First-principles data

## Al4Sb3As (P-43m)
PET-OMat-S (machine-learned potential) results
lowest optical-branch frequency at the BZ center (negative for an imaginary mode): 66.83 1/cm

## cubic ordered Mg0.75Cd0.25O (Pm-3m), +2% (110) biaxial strain
GW (G0W0@PBE) results
calculated smallest valence-to-conduction band gap at the same k-point: 4.460 eV

## SrTiO3 (P4mm), at 6 GPa
HSEsol results
calculated smallest valence-to-conduction band gap at the same k-point: 3.627 eV
expt.: SrTiO3 (cubic perovskite) at ambient pressure: smallest direct gap = 3.75 eV (298 K, Gamma-Gamma)

## monoclinic MnLi2O3, uniaxially strained by +1.6% along [010]
WC results
maximum local spin moment: 2.321 μB
expt.: unstrained MnLi2O3 (C2/m): ordered moment = 2.296 μB (single crystal, for Mn, 10 K, single-crystal neutron diffraction)